* B3SbN2As2 (space group P3m1): GFN1-xTB (tight binding) stiffness matrix element C33 223.1 GPa, stiffness matrix element C44 12.33 GPa, Poisson's ratio νH in the Hill approximation 0.376
* ScCu2GaO4 (space group P-3m1): DFT-PBE stiffness matrix element C33 395.6 GPa, stiffness matrix element C44 24.07 GPa
* wurtzite AlP (space group P63mc, #186): DFT-PBEsol stiffness matrix element C33 171.8 GPa, stiffness matrix element C44 35.91 GPa
* C (space group R-3, #148): non-SCC DFTB (tight binding) stiffness matrix element C33 804.9 GPa, stiffness matrix element C44 390.7 GPa, Poisson's ratio νH in the Hill approximation 0.071, HV (empirical estimate) 63.08 GPa, polycrystalline P-wave velocity 16.16 km/s, transverse wave speed cT in a polycrystalline solid 10.98 km/s [measured: C (diamond, Fd-3m): Poisson's ratio 0.07 (CVD), hardness 8000 kgf/mm², longitudinal speed of sound 17.5 km/s, transverse speed of sound 12300 m/s]
* 2H-SiGe: DFT (LDA) stiffness matrix element C33 199.9 GPa, stiffness matrix element C44 46.75 GPa, Poisson's ratio νH in the Hill approximation 0.217, HV (empirical estimate) 8.943 GPa, polycrystalline P-wave velocity 6.389 km/s, transverse wave speed cT in a polycrystalline solid 3.840 km/s
* Y2Sc5InN8 (space group P4/mmm, #123): DFT (r2SCAN) stiffness matrix element C33 367.6 GPa, stiffness matrix element C44 146.4 GPa, Poisson's ratio νH in the Hill approximation 0.212, polycrystalline P-wave velocity 8.495 km/s, transverse wave speed cT in a polycrystalline solid 5.133 km/s, Debye temperature ΘD from the average sound velocity 729.3 K
* CdZn3S3Te (space group P3m1, #156): DFT-PBEsol stiffness matrix element C33 122.4 GPa, stiffness matrix element C44 20.77 GPa, Poisson's ratio νH in the Hill approximation 0.325, polycrystalline P-wave velocity 4.468 km/s, transverse wave speed cT in a polycrystalline solid 2.276 km/s, Debye temperature ΘD from the average sound velocity 268.2 K
* Mg3ZnO4 (space group R-3m, #166): DFT-PBEsol stiffness matrix element C33 331.1 GPa, stiffness matrix element C44 86.63 GPa, Poisson's ratio νH in the Hill approximation 0.243, polycrystalline P-wave velocity 8.228 km/s, transverse wave speed cT in a polycrystalline solid 4.792 km/s, Debye temperature ΘD from the average sound velocity 748.5 K
* TiO2 (space group P42/mnm, #136), lattice parameters set to ZrO2 values: DFT-PBEsol stiffness matrix element C33 214.5 GPa, stiffness matrix element C44 70.95 GPa, Poisson's ratio νH in the Hill approximation 0.093, polycrystalline P-wave velocity 5.962 km/s, transverse wave speed cT in a polycrystalline solid 3.995 km/s, Debye temperature ΘD from the average sound velocity 556.4 K [measured: unstrained TiO2 (phase not stated): longitudinal speed of sound 9.26 km/s (298 K), transverse speed of sound 5.13 km/s (298 K); unstrained TiO2 (rutile, P42/mnm): Poisson's ratio 0.28, Debye temperature 760 K]
* NaLiCu2Se2 (space group P4mm, #99): WC stiffness matrix element C33 49.27 GPa, stiffness matrix element C44 17.77 GPa, Poisson's ratio νH in the Hill approximation 0.292, polycrystalline P-wave velocity 3.714 km/s, transverse wave speed cT in a polycrystalline solid 2.012 km/s, Debye temperature ΘD from the average sound velocity 257.1 K
* β-Sn3N4 (space group P63/m): DFT (r2SCAN) stiffness matrix element C33 274.2 GPa, stiffness matrix element C44 35.81 GPa, Poisson's ratio νH in the Hill approximation 0.362, HV (empirical estimate) 5.792 GPa, polycrystalline P-wave velocity 5.489 km/s, transverse wave speed cT in a polycrystalline solid 2.556 km/s [measured: Sn3N4 (γ, spinel, Fd-3m): Vickers hardness 11 GPa]
* wurtzite CdTe: MS2 stiffness matrix element C33 70.27 GPa, stiffness matrix element C44 11.55 GPa, Poisson's ratio νH in the Hill approximation 0.348, polycrystalline P-wave velocity 3.183 km/s, transverse wave speed cT in a polycrystalline solid 1.539 km/s, Debye temperature ΘD from the average sound velocity 158.6 K [measured: CdTe (F-43m): Poisson's ratio 0.4; CdTe (zincblende, F-43m): longitudinal speed of sound 3.4 km/s (300 K), transverse speed of sound 1.7 km/s (300 K), Debye temperature 160 K (calorimetric, low-temperature limit)]
* YScAlN3 (space group P3m1, #156): DFT-PBEsol stiffness matrix element C33 428.9 GPa, stiffness matrix element C44 124.9 GPa, Poisson's ratio νH in the Hill approximation 0.248, polycrystalline P-wave velocity 8.569 km/s, transverse wave speed cT in a polycrystalline solid 4.959 km/s, Debye temperature ΘD from the average sound velocity 731.4 K
* InAl2As3 (space group P3m1, #156): DFT-PBEsol stiffness matrix element C33 128.3 GPa, stiffness matrix element C44 30.07 GPa, Poisson's ratio νH in the Hill approximation 0.278, HV (empirical estimate) 5.201 GPa, polycrystalline P-wave velocity 5.029 km/s, transverse wave speed cT in a polycrystalline solid 2.789 km/s
* w-AlN, lattice parameters set to GaN values: DFT-PBEsol stiffness matrix element C33 307.4 GPa, stiffness matrix element C44 103.0 GPa, Poisson's ratio νH in the Hill approximation 0.184, polycrystalline P-wave velocity 9.982 km/s, transverse wave speed cT in a polycrystalline solid 6.214 km/s, Debye temperature ΘD from the average sound velocity 907.0 K [measured: unstrained AlN (P63mc): C33 389 GPa, Poisson's ratio 0.24 (ceramic, substrate material), longitudinal speed of sound 10.73 km/s (ceramic, sample density 3.254 g/cm3), transverse speed of sound 6.27 km/s (ceramic, density 3.23 g/cm3); unstrained AlN (wurtzite, P63mc): C44 125 GPa (298 K), Debye temperature 1150 K]
* tetragonal perovskite PbTiO3: DFT-PBE stiffness matrix element C33 45.29 GPa, stiffness matrix element C44 34.12 GPa, Poisson's ratio νH in the Hill approximation 0.251, polycrystalline P-wave velocity 4.010 km/s, transverse wave speed cT in a polycrystalline solid 2.313 km/s, Debye temperature ΘD from the average sound velocity 316.9 K [measured: C33 105 GPa (single crystal, Brillouin scattering), C44 65.1 GPa (Brillouin scattering), Poisson's ratio 0.2 (tetragonal perovskite), Debye temperature 337 K (polycrystal, calorimetric, specific heat)]
* wurtzite ZnTe: DFT-PBE stiffness matrix element C33 87.52 GPa, stiffness matrix element C44 18.48 GPa, Poisson's ratio νH in the Hill approximation 0.280, polycrystalline P-wave velocity 3.647 km/s, transverse wave speed cT in a polycrystalline solid 2.014 km/s, Debye temperature ΘD from the average sound velocity 216.1 K [measured: ZnTe (F-43m): Poisson's ratio 0.3, longitudinal speed of sound 3.8 km/s (298 K), Debye temperature 223.2 K (0 K value from elastic constants)]
* InGa2Al3N6 (space group P31m): DFT (r2SCAN) stiffness matrix element C33 375.7 GPa, stiffness matrix element C44 94.55 GPa, Poisson's ratio νH in the Hill approximation 0.265, HV (empirical estimate) 16.31 GPa, polycrystalline P-wave velocity 8.181 km/s, transverse wave speed cT in a polycrystalline solid 4.629 km/s
* SnSSe (space group P3m1, #156), lattice parameters set to GeSSe values: optB88-vdW stiffness matrix element C33 75.16 GPa, stiffness matrix element C44 13.99 GPa
* ScInAlN3 (space group P3m1, #156): DFT (LDA) stiffness matrix element C33 459.1 GPa, stiffness matrix element C44 119.2 GPa, Poisson's ratio νH in the Hill approximation 0.252, polycrystalline P-wave velocity 8.198 km/s, transverse wave speed cT in a polycrystalline solid 4.721 km/s, Debye temperature ΘD from the average sound velocity 713.5 K
* trigonal Se (space group P3221, #154): DFT (r2SCAN) (remark: doubtful: it relaxed to a cell whose proportions differ from the given one's by over 8%) stiffness matrix element C33 81.19 GPa, stiffness matrix element C44 14.26 GPa, Poisson's ratio νH in the Hill approximation 0.270, polycrystalline P-wave velocity 2.336 km/s, transverse wave speed cT in a polycrystalline solid 1.311 km/s, Debye temperature ΘD from the average sound velocity 141.4 K [measured: C33 74.1 GPa, C44 14.8 GPa (trigonal, single crystal, 298 K), Poisson's ratio 0.27 (trigonal, isotropic value calculated from elastic data), longitudinal speed of sound 3350 m/s (293 K), Debye temperature 151 K (trigonal, calorimetric); Se (amorphous): transverse speed of sound 0.96 km/s (290 K)]
* 1T-SnSe2: rev-vdW-DF2 stiffness matrix element C33 27.96 GPa, stiffness matrix element C44 9.68 GPa, Poisson's ratio νH in the Hill approximation 0.263
* MgZnTe2 (space group R3m, #160): DFT (LDA) stiffness matrix element C33 81.31 GPa, stiffness matrix element C44 13.67 GPa, Poisson's ratio νH in the Hill approximation 0.334, polycrystalline P-wave velocity 3.769 km/s, transverse wave speed cT in a polycrystalline solid 1.883 km/s, Debye temperature ΘD from the average sound velocity 203.1 K
* NiAs-type MoN (space group P63/mmc, #194): DFT-PBE stiffness matrix element C33 569.5 GPa, stiffness matrix element C44 81.30 GPa, Poisson's ratio νH in the Hill approximation 0.342, polycrystalline P-wave velocity 7.462 km/s, transverse wave speed cT in a polycrystalline solid 3.659 km/s, Debye temperature ΘD from the average sound velocity 563.5 K
* BaBrI (space group P3m1, #156): rev-vdW-DF2 stiffness matrix element C33 10.64 GPa, stiffness matrix element C44 5.37 GPa
* moissanite-6H (SiC), input structure in space group P63mc: PBE+D3 stiffness matrix element C33 551.6 GPa, stiffness matrix element C44 167.5 GPa, energy difference ΔE with respect to the wurtzite phase -4.77 meV per atom, Poisson's ratio νH in the Hill approximation 0.157, HV (empirical estimate) 29.39 GPa, polycrystalline P-wave velocity 12.20 km/s [measured: C33 565 GPa (6H, single crystal), C44 168 GPa (6H, single crystal, 298 K, mixed polytype specimen, predominantly 6H), Poisson's ratio 0.17 (6H), Knoop hardness 2480 kgf/mm² (6H), longitudinal speed of sound 13260 m/s (6H, 300 K)]
* NbMoSe2S2 (space group P-6m2): GFN1-xTB (tight binding) stiffness matrix element C33 102.5 GPa, stiffness matrix element C44 3.65 GPa
* TiNiSi4 (space group R-3m, #166): DFT-PBEsol stiffness matrix element C33 300.7 GPa, stiffness matrix element C44 107.4 GPa
* LiPbAs (space group P42/mmc, #131): DFT-PBE stiffness matrix element C33 38.15 GPa, stiffness matrix element C44 5.02 GPa
* ScInAl2O6 (space group R3, #146): DFT-PBEsol stiffness matrix element C33 308.9 GPa, stiffness matrix element C44 92.92 GPa, Poisson's ratio νH in the Hill approximation 0.294, polycrystalline P-wave velocity 8.206 km/s, transverse wave speed cT in a polycrystalline solid 4.433 km/s, Debye temperature ΘD from the average sound velocity 676.8 K
* WC-type NbN (space group P-6m2): DFT-PBEsol stiffness matrix element C33 811.3 GPa, stiffness matrix element C44 234.6 GPa
* h-GaTe: DFT (LDA) stiffness matrix element C33 44.08 GPa, stiffness matrix element C44 12.57 GPa, Poisson's ratio νH in the Hill approximation 0.254